First-principles data

## Ca<sub>4</sub>Y<sub>2</sub>WO<sub>8</sub>F<sub>4</sub> (P-1)
r2SCAN+rVV10 results
enthalpy of formation: -3.63 eV atom⁻¹

## IrGe (Pnma), (011) surface plane, slab: large
r2SCAN meta-GGA results
r2SCAN-calculated hydrogen adsorption energy ΔE_H: -0.59 eV
DFT-r2SCAN OOH adsorption energy: 3.26 eV
r²SCAN adsorption energy difference ΔE_H − ΔE_OOH: -3.84 eV

## TaW (Cmmm), (110) surface plane
r2SCAN meta-GGA results
γ<sub>surf</sub>: 3.35 J/m^2

## Ca<sub>2</sub>PbHfSi<sub>2</sub>O<sub>10</sub> (P-1)
r2SCAN meta-GGA results
cell volume per atom: 12.9 Å^3/atom

## In<sub>6</sub>Sb<sub>2</sub>As<sub>3</sub>P (P1)
r2SCAN+rVV10 results
net spin moment: 0.00 μB/atom

## WNiP<sub>6</sub> (C2/m)
r2SCAN meta-GGA results
largest atomic magnetic moment: 0.60 μB
magnetic polarization J: 0.00 T
magnitude of the spin polarisation of the Fermi-level density of states: 0.00 %
energy of the lowest non-ferromagnetic order relative to the ferromagnetic state: -17 meV per magnetic atom

## Sr3CuO2(O2)2 (P21/c)
r2SCAN+U+rVV10 results
net spin moment: 0.00 μB/atom

## Mg<sub>18</sub>GeSe<sub>6</sub>S<sub>13</sub> (R3), S-site P (P<sub>S</sub>)
r2SCAN+rVV10, against HSE06's band edges results
trap depth of the deepest defect level, relative to the nearest band edge: 0.53 eV
acceptor transition level of the dopant relative to the valence-band maximum: 0.53 eV

## Ca<sub>10</sub>Al<sub>3</sub>Ti<sub>4</sub>Ta<sub>3</sub>Si<sub>10</sub>O<sub>50</sub> (P-1)
r2SCAN meta-GGA results
shear elastic modulus: 75 GPa
Young modulus: 189 GPa

## NiCu<sub>2</sub>Au<sub>5</sub> (P4/mmm)
r2SCAN meta-GGA results
density: 16.02 g/cm^3
signed distance to the hull of all other phases (positive above): 36 meV/atom
energy of cohesion: 3.69 eV atom⁻¹
Fermi-level density of states: 0.35 per eV per atom

## ScS (R3m)
r2SCAN meta-GGA results
cell volume per atom: 17.9 Å^3/atom
expt.: ScS (Fm-3m): volume = 17.23 Å³/atom (diffraction)

## LiAsTeO<sub>6</sub> (R3)
r2SCAN+rVV10 results
cell volume per atom: 9.8 Å^3/atom

## Be3TeSe2 (Cc)
a search for surface states (r2SCAN+rVV10) results
remark: may differ on a face or cut of like energy
calculated surface E<sub>g</sub> with a semi-local functional: 2.30 eV

## V<sub>5</sub>O<sub>9</sub> (C2/c)
r2SCAN meta-GGA results
average surface energy of the equilibrium crystal shape: 0.89 J/m^2
Wulff area fraction of the main facet family: 23 %
flatness of the minimum-surface-energy crystal shape: 1.22
elongation ratio of the Wulff shape: 1.17
equilibrium morphology sphericity: 0.92
5 nm particle formation energy: -2.515 eV atom⁻¹

## Hf<sub>3</sub>C<sub>2</sub>S<sub>2</sub> (R-3m), (0001) surface plane, slab: large
r2SCAN meta-GGA results
r2SCAN-calculated hydrogen adsorption energy ΔE_H: 0.15 eV

## Ba3(PO4)2 (R-3m)
r2SCAN meta-GGA results
E<sub>b</sub> (hydrogenic donor): 177.63 meV
hydrogenic donor radius: 3.7 Å
ε<sub>static</sub> (point-charge screening): 13.5

## chalcopyrite ZnSiSb<sub>2</sub>, (101) surface plane
r2SCAN meta-GGA results
γ<sub>surf</sub>: 0.58 J/m^2

## Hg4SeS3 (Pmn21)
r2SCANh results
net spin moment: 0.00 μB/atom

## ReB<sub>2</sub> (R-3m), (11-20) surface plane
r2SCAN meta-GGA results
γ<sub>surf</sub>: 3.20 J/m^2

## YNiSn3 (I4/mmm)
r2SCAN meta-GGA results
cell volume per atom: 23.1 Å^3/atom

## ScCrO<sub>3</sub> (R3c)
HSE06 hybrid DFT results
cell volume per atom: 10.5 Å^3/atom

## Mg(BF<sub>4</sub>)<sub>2</sub> (C2/m)
r2SCAN+U, scaled to measurement results
r2SCAN+U-derived photon energy of Mn(II) emission: 2.24 eV

## BeSi<sub>30</sub>N<sub>40</sub> (Pm)
r2SCAN meta-GGA results
net spin moment: 0.00 μB/atom

## Pr<sub>3</sub>RhTe<sub>4</sub> (R3m)
r2SCAN+rVV10 results
remark: 4f moments left out
net spin moment: 0.00 μB/atom